DFT results

crystal  space group  functional  atomic volume [Å^3/atom]  observed
Heusler Ni2HfAl  Fm-3m  r2SCAN+D4  13.7  -
rhodium triarsenide (RhAs3)  Im-3  PBE+D3  19.0  volume = 18.86 Å³/atom (diffraction)
Zr2InC MAX phase  P63/mmc  BLYP  19.2  -
1T-iron diiodide  -  vdW-DF3-opt2  29.7  -
chalcopyrite zinc germanium diphosphide  -  r2SCAN  19.9  volume = 20.05 Å³/atom (diffraction)
pyrochlore yttrium dititanate  Fd-3m  vdW-DF2  12.4  volume = 11.70 Å³/atom (293 K, diffraction)
tetragonal thallium indium selenide  I4/mcm  rev-vdW-DF2  28.2  volume = 27.77 Å³/atom (diffraction)
Nb3Ir  Pm-3n  HSE06+D3  16.2  volume = 16.89 Å³/atom (diffraction)
spinel manganous ferrite  Fd-3m  r2SCAN+D4  10.8  volume = 10.96 Å³/atom (diffraction)
antimony telluride iodide (SbTeI)  C2/m  PBE0  38.2  volume = 34.63 Å³/atom (diffraction)
monoclinic B2S3  P21/c  MS2  22.2  volume = 20.04 Å³/atom (diffraction)
K2EuGeSe5  P21/c  LDA  26.6  volume = 29.22 Å³/atom (167 K, diffraction)
trippkeite (copper(II) metaarsenite)  -  r2SCAN0  14.6  volume = 14.69 Å³/atom (diffraction)
BaV2O5(SeO3)  Pnma  optB88-vdW  14.1  volume = 14.02 Å³/atom (296 K, diffraction)
beta-brass (CuZn)  -  r2SCAN  12.4  volume = 12.77 Å³/atom (diffraction)
HoIr  Pm-3m  HSEsol  18.9  volume = 19.36 Å³/atom (diffraction)
Hg3AsS4Br  P63mc  r2SCAN-L  26.2  -
B2 nickel monoaluminide  Pm-3m  MS2  11.7  volume = 11.96 Å³/atom (diffraction)
LaPd2As2  I4/mmm  PBE0  19.4  -
ytterbium hexaboride (YbB6)  Pm-3m  r2SCAN-L  9.9  -
cristobalite-type boron orthophosphate  -  PBE  11.0  volume = 10.38 Å³/atom (diffraction)
pyrite-type platinum diantimonide  -  vdW-DF3-opt2  23.1  volume = 22.28 Å³/atom (diffraction)
BeAlSiO4(OH)  P21/c  r2SCAN, at 300 K with vibrations  8.8  volume = 8.67 Å³/atom (diffraction)
niobium tin carbide MAX phase  -  PBEsol, at 300 K with vibrations, on the crystal relaxed again in that  15.7  -